First-principles data

zinc-blende BePo [F-43m, No. 216], (110) face | r2SCAN | ionization energy: 4.91 eV
Cl2 In1 O1 [C2/m, No. 12] | rev-vdW-DF2 | energy of formation: -0.91 eV/atom
F3 Li1 Ra1 [P63/mmc, No. 194] | r2SCAN | static permittivity: 13.0
NdGd(BO3)2 [P21/m] | r²SCAN, quasi-harmonic to first order | mean linear thermal expansion at 300 K by r2SCAN: 12.9 10⁻⁶/K | mean linear thermal expansion from 300 to 1000 K by r2SCAN: 14.1 10⁻⁶/K | mean Grüneisen parameter at 300 K by r2SCAN: 1.93 | thermal pressure coefficient at 300 K by r2SCAN: 4.62 MPa/K
Ca1 F1 H1 [Pnma, No. 62] | DD-r²SCANH | excess of the least direct gap over the band gap by DD-r2SCANH: 0.33 eV
Ir1 Li2 Sn1 [F-43m, No. 216] | PBEsol | volume: 15.0 Å³/atom
Ba2 Br6 Ge1 [P31m, No. 157] | HSE06 | calculated least direct gap: 4.70 eV
Ag2 Mg1 Te2 [P-3m1, No. 164] | r²SCAN+rVV10 | volume: 24.8 Å³/atom
Mn1 S1 [P63/mmc, No. 194] | r²SCAN+rVV10 | density: 4.27 g/cm³ | energy above competing phases: 9 meV/atom | cohesive energy: 4.37 eV/atom; vs measured: Mn1 S1 (cubic, Fm-3m): density = 3.99 g/cm³ (theoretical density); Mn1 S1 (phase not stated): cohesive energy = 185 kcal/mol (four-coordinate structure)
Al2 La1 Si2 [P-3m1, No. 164] | PBEsol | phonon-limited resistivity at 300 K along the best direction: 14.06 μΩ cm | ratio of the highest to the lowest resistivity by direction: 4.70 | phonon-limited resistivity at 77 K by Ziman's formula: 2.57 μΩ cm | rise of the phonon-limited resistivity with temperature at 300 K: 0.38 % per K | Drude lifetime of the electrons at 300 K: 13.5 fs | plasma energy in PBEsol: 4.37 eV
Si12O23 [P21] | r2SCAN (remark: or more) | electron mass in the heaviest direction: 50 mₑ | hole mass in the heaviest direction: 50 mₑ
Ga1 Na3 P2 [Ibam, No. 72] | r2SCAN | volume: 22.6 Å³/atom
Hg1 In4 Pd5 [P4/mmm, No. 123] | r2SCAN | net moment: 0.00 μB/atom
K2Te3 [Immm] | HSE06 | calculated band gap: 1.29 eV
Cs2SiOS2 [C2/m] | r²SCAN+rVV10 | volume: 29.7 Å³/atom
Be1 Li1 P1 [P4/nmm, No. 129] | r²SCAN+rVV10 | energy of formation: -0.63 eV/atom
Ge1 Na1 O5 Sb1 [C2/c, No. 15] | r2SCAN | hole mass in the heaviest direction: 5.53 mₑ | holes' distance to the next band at their edge: 0.39 eV | electrons' least distance to the next band, among the states near their edge: 2.86 eV | holes' least distance to the next band, among the states near their edge: 0.24 eV | distance from the electrons' edge to the other spin's: 0.00 eV | distance from the holes' edge to the other spin's: 0.00 eV
Ba3 Ca1 Mo1 O7 [P2/m, No. 10] | r²SCAN with independent particles and HSE06's gap, at 589 nm | birefringence at 589 nm, if that lies below the direct gap: 0.026 | refractive index at 589 nm, if that lies below the direct gap: 2.18
Lu1 Si2 [Cmcm, No. 63] | r2SCAN | volume: 18.5 Å³/atom; vs measured: Lu1 Si2 (P6/mmm): volume = 16.44 Å³/atom (diffraction)
Ca4 Cd1 O5 [I4/m, No. 87] | r2SCAN | energy of formation: -2.85 eV/atom
Ca2 Cu2 I1 [P-6m2, No. 187] | r2SCAN | density: 4.30 g/cm³ | energy above competing phases: -9 meV/atom | cohesive energy: 3.29 eV/atom | states at Fermi level: 0.42 per eV per atom
Ba1 Cr1 S3 [P63/mmc, No. 194] | r2SCAN (remark: the magnetic order is undecided) | largest atomic moment: 2.22 μB | magnetisation: 0.00 T | size of the spin polarisation at Fermi level: 0.0 % | lead of parallel spins over the best other order: -4 meV per magnetic atom
As2 Te3 [P-3m1, No. 164] | rev-vdW-DF2 | net moment: 0.00 μB/atom
rhombohedral CsGeBr3 [R3m, No. 160], gap: G0W0, wavelength: 1550, thickness: 500 | G₀W₀@r²SCAN | calculated band gap by G0W0 to which the spectrum is moved: 2.20 eV
Pb3O2(TeO3) [Cmc21] | r2SCAN | net moment: 0.00 μB/atom
Si1 Ta2 [I4/mcm, No. 140] | r²SCAN+rVV10, from the optical spectrum | plasma energy of the free electrons: 3.66 eV
hexagonal Rb3Bi [P63/mmc, No. 194] | r²SCAN+rVV10, averaged at 300 K | mean hole mass: 2.53 mₑ
Nb1 Ta2 [I4/mmm, No. 139] | PBEsol | logarithmic mean energy of the phonons that couple: 13.0 meV | London penetration depth without defects: 33 nm | coherence length without defects: 44 nm | spread of the superconducting gap over the Fermi surface: 23 % | product of λ and the phonons' mean square energy: 232 meV²
trigonal BaSi2 [P-3m1] | r²SCAN+rVV10 | width of the hyperbolic range of photon energy: 0.00 eV | chroma C*: 1 | lightness L*: 70 | redness a*: 1 | yellowness b*: 0.00 | least plasma energy over polarisations: 3.04 eV
Cl6 In1 Sc1 Tl2 [Fm-3m, No. 225] | r2SCAN | volume: 31.9 Å³/atom
defect chalcopyrite HgGa2Se4 [I-4, No. 82] | r²SCAN+rVV10 | hole mass in the heaviest direction: 0.73 mₑ | holes' distance to the next band at their edge: 0.00 eV | electrons' least distance to the next band, among the states near their edge: 1.53 eV | holes' least distance to the next band, among the states near their edge: 0.00 eV | mean mass of the heavier carrier: 0.70 mₑ
Ra2Cd6As5 [R-3m] | r²SCAN+rVV10 | width of the hyperbolic range of photon energy: 0.45 eV | chroma C*: 5 | lightness L*: 68 | redness a*: -2 | yellowness b*: -5 | least plasma energy over polarisations: 0.53 eV